DFT results

When Ga3AlAs4 (Amm2) is calculated with PBE+D3(BJ), the calculated energy band gap is 0.39 eV. As measured, Ga0.75Al0.25As (alloy, F-43m) has a band gap of 1.81 eV (film, 300 K, direct, reflectivity). When GdYPt2Sb2 (R3m) is calculated with HSE06, the calculated energy band gap is 0.82 eV. When orthorhombic NaNbO₃ (#38) (uniaxial strain ε = -2% along [010]) is calculated with PBEsol, the calculated energy band gap is 2.04 eV. When unstrained NaNbO3 (perovskite, Pbcm) is measured, the band gap is 3.3 eV. When tetragonal FeS (#129) ((001) biaxial strain, ε∥ = +1.6%, ε⊥ = 0) is calculated with r2SCAN+rVV10, the calculated energy band gap is 0.00 eV. Measurements on FeS (P-62c) find a band gap of 0.1 eV (p-type). We ran r2SCAN on Hf2N2S (P63/mmc) and found that its calculated energy band gap is 1.04 eV. We ran PBE+D3 on Cu6AlGa (Pmm2) (at 15 GPa) and found that its calculated energy band gap is 0.00 eV. We ran LAK on cubic double perovskite Ba₂YNbO₆ and found that its calculated energy band gap is 3.50 eV. Experimentally, it has a band gap of 3.8 eV (powder, diffuse reflectance). When orthorhombic Ga₄AlAs₅ (#44) (uniaxial strain ε = +0.75% along [010]) is calculated with PBEsol, the calculated energy band gap is 0.62 eV. Experimentally, Al0.2Ga0.8As (alloy, F-43m) has a band gap of 1.76 eV (film, low temperature, -400 mV bias, photocurrent onset). We ran PBE on orthorhombic Nb₈C₃N₅ (#47) (under biaxial strain of +0.5% in the (001) plane) and found that its calculated energy band gap is 0.00 eV. We ran revTPSS on orthorhombic Co₂Ni₂As₃P (#25) (under an applied pressure of 20 GPa) and found that its calculated energy band gap is 0.00 eV. We ran HSE06 on 2H-SnS2 (P-3m1) (at 1.5 GPa) and found that its calculated energy band gap is 1.70 eV. Experiment gives SnS2 (hexagonal, P-3m1) at ambient pressure a band gap of 2.3 eV. When tetragonal LaSi₂TaO₈ (#119) is calculated with PBE0@PBE, the calculated energy band gap is 5.70 eV.